Calculated properties

1. CdZnTe2 (P-4m2), +2.4% biaxial strain in the (110) plane: PBE0@PBE computed Eg^dir 2.199 eV
2. NbWO4 (P-3m1, no. 164): rev-vdW-DF2 volume per atom 11.9 Å³ per atom
3. NiClI, 2D form: LDA+U (remark: doubtful) IP 5.32 eV
4. CoPdSi2 (P2_1, no. 4), +1% biaxial strain in the (001) plane: DFT (PBE) distance from palladium to the furthest atom in its first coordination sphere 2.888 Å, strain along the (001) plane normal -1.239 %
5. YInN2 (P4/mmm, no. 123): DFT (r2SCAN) single-crystal elastic constant C44 117.8 GPa, Poisson's ratio from the Hill-averaged bulk and shear moduli 0.230, polycrystalline P-wave velocity 6.739 km s⁻¹, S-wave velocity of the polycrystalline material 3.992 km s⁻¹, Debye temperature from elastic wave velocities 549.4 K
6. Sr2SnTiO6 (P4/mmm, no. 123): DFT (PBEsol) computed band gap Eg 1.93 eV
7. Pb2Ti2P3F3 (Pmmm, no. 47): DFT (PBEsol) distance from lead to the furthest atom in its first coordination sphere 3.159 Å
8. Ti2PdCoSi4 (Pm, no. 6), at 3 GPa: WC density of states within about 0.2 eV of the Fermi energy 0.509 states/eV per atom
9. Al2Cu (P-3m1, no. 164), +1% uniaxial strain along [1-100]: PET-MAD-S 1.6 (machine-learned potential) min. optical phonon freq. at Γ (imag. as negative) 155.7 cm⁻¹
10. InGaPSb (R3m), -1.5% biaxial strain in the (0001) plane: DFT (PBEsol) unit cell dimension a 4.165 Å, c-axis lattice parameter 42.21 Å, D_calc 5.299 g/cm³, mean nearest-neighbour distance 2.505 Å, minimum distance from P to its nearest neighbors 2.357 Å, distance from phosphorus to the furthest atom in its first coordination sphere 2.552 Å
11. hexagonal ZnIn2S4 (P6_3mc, no. 186), -2% uniaxial strain along [1-100]: HSE06+D3(BJ)-ATM computed band gap Eg 0.96 eV [measured: unstrained ZnIn2S4 (hexagonal, P63mc): band gap = 2.5 eV (powder, 300 K, UV-Vis diffuse reflectance)]
12. Cs2CuAsBr6 (P4/mmm): revTPSS (remark: doubtful) density of states within about 0.2 eV of the Fermi energy 0.169 states/eV per atom